{"formula": "orthorhombic MnCo4Cd2In", "sg": "Pmmm", "case": "on the lattice of MnCo4Al2In", "xc": "DFT-PBEsol", "remark": "doubtful", "net spin moment [μ_B/atom]": 0.56}
{"formula": "trigonal V2SSe2Te", "sg": "P3m1", "xc": "r²SCAN+SOC", "net spin moment [μ_B/atom]": 0.41}
{"formula": "rhombohedral KIrF6", "sg": "R-3m", "xc": "DFT-r2SCAN", "net spin moment [μ_B/atom]": 0.25}
{"formula": "tetragonal MnGaSn", "sg": "I4mm", "case": "+1% biaxial strain in the (001) plane", "xc": "LDA (VWN)", "net spin moment [μ_B/atom]": 0.00}
{"formula": "FeCo4Mn", "sg": "P6/mmm", "case": "+2.4% uniaxial strain along [0001], other dimensions held", "xc": "DFT (LDA)", "remark": "doubtful", "net spin moment [μ_B/atom]": 0.60}
{"formula": "rhombohedral KTbS2", "sg": "R-3m", "xc": "DFT-HSE06", "net spin moment [μ_B/atom]": 1.50}
{"formula": "EuIr3B2", "sg": "P6/mmm", "xc": "DFT-PBEsol", "net spin moment [μ_B/atom]": 1.11}
{"formula": "tetragonal Fe2B", "sg": "I4/mcm", "xc": "DFT-PBEsol", "net spin moment [μ_B/atom]": 1.09, "experiment": "saturation moment per atom = 1.27 μB (0 K, absolute saturation)"}
{"formula": "trigonal CrCoSe2", "sg": "P-31m", "xc": "PBEsol+SOC", "remark": "doubtful", "net spin moment [μ_B/atom]": 0.91}
{"formula": "tetragonal Co2HfGa", "sg": "P4/mmm", "case": "+3% biaxial strain in the (001) plane", "xc": "DFT-r2SCAN", "net spin moment [μ_B/atom]": 0.26, "experiment": "unstrained Co2HfGa (Fm-3m): saturation moment per atom = 0.15 μB"}
{"formula": "rhombohedral MgVI4", "sg": "R-3m", "xc": "SCAN+rVV10", "net spin moment [μ_B/atom]": 0.50}
{"formula": "orthorhombic MnPt2", "sg": "Immm", "case": "on the lattice of VPt2", "xc": "DFT-PBEsol", "net spin moment [μ_B/atom]": 1.10}
{"formula": "orthorhombic WCoIr", "sg": "Imm2", "xc": "WC", "net spin moment [μ_B/atom]": 0.30}
{"formula": "rhombohedral Hf2Mn3Ir", "sg": "R-3m", "case": "-2% biaxial strain in the (11-20) plane", "xc": "DFT-r2SCAN", "remark": "not the ground state", "net spin moment [μ_B/atom]": 1.23}
{"formula": "tetragonal PtMn", "sg": "P4/mmm", "case": "+1.5% biaxial strain in the (110) plane", "xc": "SCAN", "net spin moment [μ_B/atom]": 0.00}
{"formula": "triclinic FrRuCl4F2", "sg": "P-1", "xc": "DFT-PBEsol", "remark": "not the ground state", "net spin moment [μ_B/atom]": 0.38}
{"formula": "tetragonal BaMn2Sb2", "sg": "I4/mmm", "case": "+2% uniaxial strain along [100]", "xc": "vdW-DF-C09", "remark": "not the ground state", "net spin moment [μ_B/atom]": 1.44}
{"formula": "HfMnAu4", "sg": "C2/m", "case": "+4.5% shear strain between [010] and [100]", "xc": "DFT-PBEsol", "net spin moment [μ_B/atom]": 0.70}
{"formula": "tetragonal ScRuCo2C", "sg": "P4/mmm", "case": "-2% biaxial strain in the (001) plane", "xc": "PBEsol+SOC", "net spin moment [μ_B/atom]": 0.19}
{"formula": "MoCdInF6", "sg": "P312", "xc": "DFT-HSE06", "net spin moment [μ_B/atom]": 0.33}
{"formula": "tetragonal HfVNi2Ge4", "sg": "P4mm", "xc": "DFT-r2SCAN", "net spin moment [μ_B/atom]": 0.21}
{"formula": "tetragonal NiCoS2", "sg": "P-4m2", "xc": "DFT (LDA)", "remark": "not the ground state", "net spin moment [μ_B/atom]": 0.16}
{"formula": "cubic Fe3PdO", "sg": "Pm-3m", "xc": "DFT-r2SCAN", "net spin moment [μ_B/atom]": 1.75}
{"formula": "cubic NiCuZnAl", "sg": "F-43m", "case": "on the lattice of PdCuZnAl", "xc": "DFT-PBEsol", "net spin moment [μ_B/atom]": 0.00}
{"formula": "trigonal Mg3Mn3Se4Te2", "sg": "P3m1", "case": "+3% biaxial strain in the (0001) plane", "xc": "AM05+U+SOC", "remark": "not the ground state", "net spin moment [μ_B/atom]": 1.25}
{"formula": "Na2MnSnCl6", "sg": "R3", "xc": "rSCAN", "net spin moment [μ_B/atom]": 0.50}
{"formula": "LiOsF6", "sg": "P312", "xc": "DFT-PBEsol", "net spin moment [μ_B/atom]": 0.38}
{"formula": "orthorhombic Hf2ZrVN4", "sg": "Pmmm", "xc": "DFT-r2SCAN", "net spin moment [μ_B/atom]": 0.27}
{"formula": "hexagonal YNi3Au2", "sg": "P6/mmm", "case": "on the lattice of YNi3Cu2", "xc": "DFT (LDA)", "net spin moment [μ_B/atom]": 0.00}
{"formula": "rhombohedral InCrO2", "sg": "R-3m", "case": "+1.5% biaxial strain in the (11-20) plane", "xc": "DFT-PBEsol", "net spin moment [μ_B/atom]": 0.71}
{"formula": "orthorhombic MnIrRhSn", "sg": "Pmmm", "xc": "PBEsol+SOC", "remark": "not the ground state", "net spin moment [μ_B/atom]": 1.07}
{"formula": "rhombohedral Na3MnH6", "sg": "R-3", "case": "-1.2% biaxial strain in the (11-20) plane", "xc": "TASK", "net spin moment [μ_B/atom]": 0.40}